First-principles data

Sr2Mg3Hg [R-3m] was studied in DFT (r2SCAN), where its formation enthalpy equals -0.23 eV/atom.
orthorhombic Na2MgF4 [Pbca] was studied in r2SCAN+rVV10, where its formation enthalpy equals -3.36 eV/atom.
tetragonal KAuS2 [P4/mbm] was studied in r2SCAN+rVV10 with independent particles and HSE06's gap, where absorption reaches 1 per μm (remark: by direct transitions alone, 0.61 eV above the indirect gap), where its photon energy at which the absorption coefficient reaches 1 μm⁻¹ equals 2.59 eV.
monoclinic KTaOBr4 [C2] was studied in HSE06+D3, where its atomic volume equals 26.1 Å3/atom.
Within DFT (r2SCAN), tetragonal CsMn2P2 [I4/mmm] is found to have a square root of the Fermi-surface average of v_F² of 1.76 10⁵ m/s and a difference in squared plasma frequency (majority spin minus minority spin) of 0.0 eV².
Within r2SCAN+rVV10, tetragonal Cs4Te2Cl3 [I4/mmm] is found to have an atomic volume of 37.7 Å3/atom.
NaLi4InO4 [P2/m] was studied in r2SCAN+rVV10, where its magnetization M equals 0.00 μ_B/atom.
When LiF (Fm-3m) is measured, the refractive index is 1.3915 (at 589 nm). Within r2SCAN, of the electrons alone, at long wavelengths, LiF [R3m] is found to have a real part of the refractive index of 1.353 and an optical anisotropy Δn of 0.003.
Within r2SCAN+rVV10, tetragonal CsGaTe2 [I-4m2] is found to have a conduction-band density of states effective mass of 0.19 m_e, a minimum directional electron effective mass of 0.19 m_e, a heaviest principal electron mass of 0.23 m_e, a splitting between the lowest and next conduction bands at the conduction band minimum of 1.30 eV, a density of states effective mass of holes mdh of 4.77 m_e and a mh* along the lightest direction of 0.60 m_e.
Within PBEsol, harmonic, MgAl2Ge2 [P-3m1] (element: Ge) is found to have a lowest Γ-point optical phonon frequency (PBEsol, negative if imaginary) of 92 cm⁻¹, a PBEsol wavenumber of the highest mode at q = 0 with no LO-TO correction of 311 cm⁻¹, a minimum phonon wavenumber over wave vectors that double the unit cell (DFT-PBEsol, negative when imaginary) of 34 cm⁻¹, a most negative imaginary-mode wavenumber calculated with the PBEsol functional (0 if none) of 0 cm⁻¹, a PBEsol highest phonon frequency ω_max of 343 cm⁻¹ and an average phonon wavenumber in GGA-PBEsol of 190 cm⁻¹.
monoclinic K2ZrSnTe4 [C2/c] was studied in r2SCAN+rVV10, where its formation enthalpy equals -0.93 eV/atom.
tetragonal BaHg3Te [P4/nmm] was studied in DFT (r2SCAN), where its ρ equals 7.78 g/cc, its decomposition energy (negative if stable) equals 94 meV atom⁻¹, its E_coh equals 1.89 eV/atom and its density of states at the Fermi energy equals 0.03 per eV per atom.